Crystal	Symmetry	System	Functional	Remark	Result	experiment
Pb4HgSe2Te3	I4mm	-	r2SCAN	-	density 8.148 g/cm³; mean distance to the nearest neighbour 3.045 Å; lattice constant a 4.431 Å; lattice constant c 32.60 Å; mean distance from the Hg site to its 6 nearest neighbours 3.191 Å	-
InGaPSb	R3m	-	PET-OMat-S (machine-learned potential)	-	energy of formation -0.09 eV/atom	-
C6H2Al2Cl2O4	P-1	-	HSE06+D3	-	mean electron mass 2.07 m_e	-
Zn8AlGa	C2/m	-0.5% biaxial strain in the (001) plane	HISS	-	density of states within about 0.2 eV of the Fermi level 0.233 states/eV per atom; energy relative to the unstrained cell 0.298 meV/atom; mean in-plane stress, positive in tension -0.744 GPa	-
Ti8Ge	I4/mmm	-1% uniaxial strain along [110]	r2SCAN	-	density of states within about 0.2 eV of the Fermi level 1.118 states/eV per atom; energy relative to the unstrained cell 0.389 meV/atom; uniaxial stress, positive in tension -0.792 GPa	-
Ta4CoCu3Al4	Amm2	-	MACE-MPA-0 (machine-learned potential)	-	volume 14.4 Å³/atom	-
TaW7	I4/mmm	-	rev-vdW-DF2	doubtful: it includes the strain energy of another functional's geometry	energy of formation -0.05 eV/atom	-
Ni3Ti-type ZrPd3	-	-	r2SCAN	-	density of states within about 0.4 eV of the Fermi level 0.187 states/eV per atom	-
PbZn5Se6	P3m1	-	r2SCAN	-	volume 24.9 Å³/atom	-
CdIrNiGa	F-43m	-	vdW-DF-C09	-	volume 14.5 Å³/atom	-
UCu2P2O10	C2/m	+1% biaxial strain in the (010) plane	HSE06	-	computed smallest direct gap 3.952 eV; largest spin moment on one atom 0.788 μB	-
D022 VPt3	I4/mmm	-1.2% biaxial strain in the (001) plane	PBEsol	-	volume 14.2 Å³/atom	unstrained VPt3 (I4/mmm): volume 14.36 Å³/atom (diffraction)
C18H12CuS12	P-1	+0.75% biaxial strain in the (010) plane	rVV10	-	volume 12.7 Å³/atom	unstrained C18H12CuS12 (P-1): volume 12.90 Å³/atom (293 K, diffraction)
CsScCdCl6	P312	-	HSE06	-	volume 34.0 Å³/atom	-
SnSe (tin monoselenide)	I4/m	at 2 GPa	HSE06	-	volume 30.7 Å³/atom	SnSe (Fm-3m) at ambient pressure: volume 27.27 Å³/atom (diffraction)
Fe2AsO	Imma	-	PBEsol	-	net moment 0.00 μB/atom	-
KInI3	R3	-	r2SCAN+D3(BJ)	-	hole mass (harmonic mean over directions) 0.887 m_e	-
K3In2Br5	I4/mmm	-	MS0	-	hole mass (harmonic mean over directions) 0.449 m_e	-
Cd8SeS3Te4	Pm	at 3 GPa	HSE06	-	lattice constant a 7.510 Å; lattice constant b 4.336 Å; lattice constant c 14.44 Å; density 5.682 g/cm³; mean distance to the nearest neighbour 2.614 Å; shortest distance from S to its first shell of neighbours 2.502 Å	-
Kr (krypton)	Fm-3m	at 1.5 GPa	BEEF-vdW	-	volume 42.3 Å³/atom	-
La2MnO4	I4/mmm	-	PBEsol+DMFT	-	largest lasting moment of a d shell in the paramagnet 4.586 μB; largest instantaneous moment of a d shell 4.634 μB	-
MgHfNi4	F-43m	-	SevenNet-l3i5 (machine-learned potential)	-	longitudinal speed of sound in a polycrystal 5.318 km/s; transverse speed of sound in a polycrystal 2.506 km/s; elastic Debye temperature 354.7 K	-
FeTeCl7	P1	-	TPSSh	-	computed band gap 2.51 eV	-
InGaBi2	Amm2	-	PBEsol	-	density 7.236 g/cm³; mean distance to the nearest neighbour 2.787 Å; lattice constant a 9.222 Å; lattice constant b 9.199 Å; lattice constant c 13.04 Å	-